Task: estimate the r2SCAN+rVV10 result for TiRu₂Te₆ in Pnnm (nonmagnetic calculation).
Answer: V/N 25.3 Å³ per atom

Q: What does DFT-r2SCAN give for SrBi₂NiSe₅ in P1̄?
A: The formation energy is -0.80 eV/atom.

Q: What does DFT-r2SCAN give for TeO3 in C2?
A: The V/N is 12.9 Å³ per atom.
Experimentally, TeO3 (R-3c) has a volume of 11.27 Å³/atom (diffraction).

Task: estimate the DFT-r2SCAN result for Nb₃CrMn₂AlSi₂ in Amm2.
Answer: V/N 15.1 Å³ per atom

Task: estimate the DFT-r2SCAN result for Sr₃ZrSe₅ in Pmma.
Answer: formation energy -2.07 eV/atom

Task: estimate the DFT-r2SCAN result for VWCr2 in Pmma (remark: the magnetic order is undecided).
Answer: maximum local magnetic moment 2.69 Bohr magnetons, saturation magnetisation μ_0M_s 0.00 T and modulus of the electron spin polarization P(EF) 0.00 %

Task: estimate the DFT-r2SCAN result for LaMnNiSi₂ in P4/nmm.
Answer: bulk modulus B 103 GPa

Task: estimate the DFT-r2SCAN result for SrCrTiO6 in P-1.
Answer: formation energy -2.67 eV/atom

Q: What does DFT-r2SCAN give for MoRe4C3 in P-6m2?
A: The bulk modulus B is 410 GPa.

Q: What does PBEsol+DMFT at 600 K with a fixed double counting give for CdTi2Te4 in Fd-3m (double counting: fixed, bands: pbesol, kelvin: 600)?
A: The magnetic-ion character at the poorer band edge in DMFT, set to 0 if gapless or if a wide band determines the gap is 0.00 %.

Task: estimate the DFT-r2SCAN result for Sc₂Ir₂B in P4/mbm.
Answer: formation energy -0.74 eV/atom

Q: What does r2SCAN+rVV10 give for Na₁₁BiSn₄O₁₆ in P2?
A: The modulus of rigidity (G) is 57 GPa and the elastic modulus is 141 GPa.

Q: What does DFT-r2SCAN give for BaAlSn₃ in Cm?
A: The V/N is 31.1 Å³ per atom.

Task: estimate the r2SCANh result for BiFeSiO₅ in Cc.
Answer: theoretical Eg 2.96 eV

Q: What does r2SCAN+rVV10 give for Zn₃TeSe₂(010) in Imm2?
A: The surface energy per unit area is 0.49 J/m2.

Task: estimate the DFT-r2SCAN result for BaIn2Se4 in Cccm.
Answer: density 5.04 g/cc and cohesion energy 3.68 eV/atom

Task: estimate the r2SCAN+rVV10 result for RbTlGe₂Te₃ in C2.
Answer: formation energy -0.28 eV/atom

Q: What does DFT-r2SCAN give for Bi2O3 in P63mc?
A: The V/N is 15.2 Å³ per atom.
Experiment gives Bi2O3 (P-421c) a volume of 16.88 Å³/atom (diffraction).

Q: What does DFT-r2SCAN give for Ti₉In₃O₂ in C2/m?
A: The formation energy is -0.97 eV/atom.

Q: What does DFT-r2SCAN give for YMn₄C₄(100) in I4/m?
A: The E_vac − EF is 2.81 eV.

Task: estimate the r2SCAN+rVV10 result for Bi₃GaSe₆ in R3̄m.
Answer: formation energy -0.34 eV/atom

Task: estimate the DFT-r2SCAN result for LiNi₂IrO₆ in R3.
Answer: formation energy -1.16 eV/atom

Q: What does DFT-r2SCAN give for FeSi₃ in Pbam?
A: The V/N is 13.3 Å³ per atom.

Q: What does DD-RSH-CAM with spin-orbit coupling give for MgSe in I41md?
A: The theoretical Eg^dir − Eg (DD-RSH-CAM) is 0.32 eV.